Calculated properties

In2AlSb3 [C222_1], lattice parameters set to Ga2AlSb3 values
functional: PBEsol
calculated E_gap: 0.76 eV

Eu2AgCuP2 [P-6m2]
functional: MACE-MPA-0 (machine-learned potential)
remark: without LO-TO splitting
highest optical phonon frequency at Γ: 300 1/cm

GaP [P6_3mc], lattice parameters set to InP values
functional: HSE03
calculated lowest direct bandgap: 0.385 eV
observed: unstrained GaP (F-43m): smallest direct gap = 2.88 eV (0 K, optical absorption)

wurtzite InSb [P6_3mc]
functional: PBEsol
remark: without LO-TO splitting
highest optical phonon frequency at Γ: 175 1/cm
observed: InSb (zincblende, F-43m): highest zone-centre phonon = 179.6 cm⁻¹ (300 K, polarized micro-Raman)

ordered FeSe0.25Te0.75 [P4mm]
functional: PBE+D3(BJ)
E_f: -0.11 eV/atom

TiO2 [P6_222]
functional: PBEsol
remark: doubtful
hole effective mass mh* harmonically averaged over directions: 1.679 m_0
observed: TiO2 (anatase, I41/amd): hole mass = 0.8 m_e (298 K)

GeSn2S3Se3 [Cm], lattice parameters set to ZrSn2S3Se3 values
functional: HSE06
calculated lowest direct bandgap: 1.434 eV

Mg3S2Se [P-3m1], +2% biaxial strain in the (11-20) plane
functional: HSE06@PBE
calculated lowest direct bandgap: 3.725 eV

BaSrZrTiO6 [Pmm2], +4.5% biaxial strain in the (001) plane, other dimensions held
functional: rSCAN
remark: doubtful
hole effective mass mh* harmonically averaged over directions: 1.637 m_0

K2MnF4 [I4/mmm]
functional: r²SCAN
maximum site-projected spin moment: 4.175 μ_B
observed: ordered moment = 4.54 μB (K2NiF4 type, single crystal, for Mn, 4.2 K, neutron scattering)

Sn3Ge6Si [R3m], +1% biaxial strain in the (0001) plane
functional: MACE-MPA-0 (machine-learned potential)
energy relative to the unstrained structure: 1.776 meV per atom
average in-plane stress (σxx + σyy)/2 (tensile > 0): 1.055 GPa

rock-salt InN, lattice parameters set to ScN values
functional: HSE06
calculated lowest direct bandgap: 3.246 eV
observed: unstrained InN (P63mc): band gap = 0.7 eV (300 K, direct)

In3Al2GaN3As3 [Cm]
functional: PBEsol
D_calc: 5.420 g/cm3
mean NN distance: 2.106 Å
lattice constant a: 6.502 Å
unit-cell parameter b: 11.27 Å
c lattice constant: 6.515 Å
β angle of the conventional unit cell: 109.4 deg

Sn3SiO8 [Pmm2]
functional: HSEsol
remark: doubtful: it includes the strain energy of another functional's geometry
energy relative to the Immm ordering: 23.28 meV per atom

ordered Hf0.5Ti0.5B [Pmc2_1]
functional: r2SCAN+rVV10
density of states within about 0.2 eV of the Fermi energy: 0.440 states/eV per atom

Ag2InGaTe4 [Ama2]
functional: LDA
density of states within about 0.4 eV of the Fermi energy: 0.169 states/eV per atom
energy relative to the I-4 ordering: 46.48 meV per atom

ordered PbGe0.5Si2.5 [Cm]
functional: PBEsol
remark: doubtful
density of states within about 0.2 eV of the Fermi energy: 0.108 states/eV per atom

ZrMoS4 [P-6m2]
functional: GFN1-xTB (tight binding)
remark: doubtful: it relaxed to a cell whose proportions differ from the given one's by over 8%
lowest zone-centre optic mode frequency (negative when imaginary): 25.38 1/cm

WMoS3Se [P3m1], ε_biax = -4.5% in the (0001) plane
functional: PBE+D3(BJ)
static dielectric constant κ: 13.1

Mn2SnS4 [Cmmm]
functional: PBEsol
lattice constant a: 7.138 Å
unit-cell parameter b: 10.21 Å
c lattice constant: 3.607 Å
D_calc: 4.508 g/cm3
mean NN distance: 2.542 Å
shortest S–X distance (X in the first shell): 2.537 Å
observed: a = 7.407, b = 10.475, c = 3.667 Å (single crystal, single-crystal and powder X-ray diffraction, on the paper's own axes); Mn2SnS4 (tetragonal): density = 4.15 g/cm³ (calculated from X-ray cell)

Na4CrNi3O8 [R-3m]
functional: PBE+U
maximum site-projected spin moment: 2.250 μ_B

VTe2, two-dimensional crystal, lattice parameters set to TaTe2 values
functional: PBE
mean NN distance: 2.723 Å
vertical height h between the lowest and highest atoms: 3.388 Å
average distance from the V site to its 6 nearest neighbors: 2.723 Å

A15 Zr3Au
functional: PBE
D_calc: 9.283 g/cm3
mean NN distance: 2.842 Å
lattice constant a: 5.522 Å
average distance from the Zr site to its 14 nearest neighbors: 3.209 Å
observed: a = 5.482 Å (A15)

ordered W0.5Mo0.5Si2 [C2/m], under uniaxial strain of +2% in the [100] direction
functional: PET-OMat-S (machine-learned potential)
V/N: 13.8 Å^3/atom